{"compound": "TiRhNiCu", "space_group": "Pmmm", "method": "HSEsol", "transverse elastic wave velocity in the polycrystal [km s⁻¹]": 3.326, "Debye temperature derived from elastic moduli [K]": 479.9}
{"compound": "CoMn3B2", "space_group": "Fmm2", "method": "GGA-PBEsol", "B_0 [GPa]": 313}
{"compound": "Ba2Nb2O7", "space_group": "C2/m", "system": "-3% uniaxial strain along [010]", "method": "GGA-PBEsol", "ε_s": 8}
{"compound": "Na2LiAg3C6", "space_group": "R32", "method": "r²SCAN", "ΔH_f [eV/atom]": 0.3}
{"compound": "GeSi7", "space_group": "Amm2", "method": "HSE", "theoretical lowest direct bandgap [eV]": 1.205}
{"compound": "LaYCo", "space_group": "Immm", "system": "uniaxially strained by +1.6% along [100], zero transverse strain", "method": "optB88-vdW", "near-Fermi-level density of states (DOS, window half-width ≈ 0.2 eV) [states/eV per atom]": 0.985}
{"compound": "molybdenum diphosphide", "space_group": "C2/m", "method": "HSE", "lowest zone-centre optic mode frequency (negative when imaginary) [cm^-1]": 193.6}
{"compound": "CrFeCoSi", "space_group": "F-43m", "method": "r2SCAN-L", "remark": "doubtful", "net spin moment [μ_B/atom]": 0.7, "experimental value": "CrFeCoSi (alloy, Fm-3m): saturation moment per atom 0.705 μB (saturation magnetization)"}
{"compound": "Y₂CuAu", "space_group": "Fm3̄m", "method": "HISS", "theoretical VBM–CBM gap [eV]": 0.0}
{"compound": "SrMgPd2Zn2", "space_group": "P-3m1", "method": "r²SCAN", "mass per unit volume [g/cc]": 6.257, "average nearest-neighbor distance ⟨d_NN⟩ [Å]": 2.737, "a-axis lattice constant [Å]": 4.405, "unit cell dimension c [Å]": 7.194, "average nearest-neighbor distance at the 7-coordinate Pd site [Å]": 2.686}
{"compound": "Hf₂GaN", "space_group": "P6₃/mmc", "method": "GAM", "ΔH_f [eV/atom]": -0.8}
{"compound": "CSbO3", "space_group": "R-3m", "method": "DFT-LDA", "ΔH_f [eV/atom]": -1.3}
{"compound": "Hg4SnSe5", "space_group": "I4/mmm", "method": "r²SCAN", "near-Fermi-level density of states (DOS, window half-width ≈ 0.2 eV) [states/eV per atom]": 0.250}
{"compound": "PbZn₃SeTe₃", "space_group": "Pmm2", "method": "DFT-LDA", "m_e* [m0]": 0.23}
{"compound": "NiRu", "space_group": "P4/mmm", "method": "r²SCAN", "mass per unit volume [g/cc]": 11.02, "average nearest-neighbor distance ⟨d_NN⟩ [Å]": 2.570, "a-axis lattice constant [Å]": 2.570, "unit cell dimension c [Å]": 3.646, "average nearest-neighbor distance at the 12-coordinate Ru site [Å]": 2.573}
{"compound": "TiSiO4", "space_group": "Pnc2", "method": "GGA-PBEsol", "orientationally averaged effective hole mass (harmonic average) [m0]": 1.417, "isotropic shear modulus μ (Hill approximation) [GPa]": 117.9, "isotropic Young's modulus in the Voigt–Reuss–Hill (VRH) scheme [GPa]": 307.7, "Poisson's ratio ν_H in the Hill approximation": 0.305, "longitudinal wave speed c_L in a polycrystal [km s⁻¹]": 9.805}